DFT results

Calculations on AgAl (space group I4_1/amd, No. 141) with PET-OMat-S (machine-learned potential) yield a formation enthalpy of -0.03 eV atom⁻¹.

With rSCAN, we obtain for β-quartz germanium(IV) oxide (remark: doubtful: it includes the strain energy of another functional's geometry) a formation enthalpy of -1.66 eV atom⁻¹. In experiments on GeO2 (P3121), the formation enthalpy is -550 kJ/mol (298 K, thermochemical tables).

With PET-OMat-S (machine-learned potential), we obtain for TaRe (space group Cmmm) a formation enthalpy of -0.20 eV atom⁻¹.

With RPBE, we obtain for LiPt (space group P-6m2) (remark: doubtful: it includes the strain energy of another functional's geometry) a formation enthalpy of -0.58 eV atom⁻¹.

With GGA-PBE, we obtain for TiVSi4 (space group Amm2, No. 38) (remark: doubtful: it includes the strain energy of another functional's geometry) a formation enthalpy of -0.39 eV atom⁻¹.

With GGA-PBE, we obtain for Co3ZnSi5 (space group P3m1, No. 156) a formation enthalpy of -0.33 eV atom⁻¹.

With GGA-PBE, we obtain for ordered Hf0.25Zr0.75AlN2 (space group P-3m1, No. 164) a formation enthalpy of -1.15 eV atom⁻¹.

With GGA-PBE, we obtain for Pb2TiSnO6 (space group I4mm, No. 107) a formation enthalpy of -1.86 eV atom⁻¹.

With MACE-MPA-0 (machine-learned potential), we obtain for ZrGe2Si3N8 (space group Pm) a formation enthalpy of -0.74 eV atom⁻¹.

With GGA-PBEsol, we obtain for Zn3CdSe4O12 (space group P-1) a formation enthalpy of -1.09 eV atom⁻¹.

With MACE-MPA-0 (machine-learned potential), we obtain for ordered Cd0.5Hg0.5S0.5Te0.5 (space group Pmm2, No. 25) a formation enthalpy of -0.33 eV atom⁻¹.

Calculations on ordered Al0.5Ga0.5F3 (space group R-3, No. 148) with MS2 (remark: doubtful: it includes the strain energy of another functional's geometry) yield a formation enthalpy of -2.96 eV atom⁻¹.

Calculations on Au6CdZrS6 (space group R3, No. 146) with WC yield a formation enthalpy of -0.28 eV atom⁻¹.

With r2SCAN meta-GGA, we obtain for Hf2NbZr3C3N3 (space group P31m, No. 157) (remark: doubtful: it includes the strain energy of another functional's geometry) a formation enthalpy of -1.33 eV atom⁻¹.

With vdW-DF-cx, we obtain for CaZn3Cu2 (space group P6/mmm, No. 191) a formation enthalpy of -0.23 eV atom⁻¹.

With SCAN, we obtain for CoNi4Al5 (space group Cmmm, No. 65) (remark: doubtful: it includes the strain energy of another functional's geometry) a formation enthalpy of -0.77 eV atom⁻¹.